Calculated properties

MoMn$_2$B$_4$ (Immm)
functional: phonons alone in PBEsol, with the spins held in order, at 300 K
phonon-limited electron MFP at 300 K: 15.1 nm
resistivity due to electron-phonon scattering at 300 K: 13.12 micro-ohm cm

hexagonal iron monostannide
functional: phonons alone in PBEsol, with the spins held in order, at 300 K
phonon-limited electron MFP at 300 K: 5.3 nm
resistivity due to electron-phonon scattering at 300 K: 29.67 micro-ohm cm
experiment: resistivity = 175 μΩ cm (single crystal, in the basal plane, 295 K, high end of the abstract's range over current directions)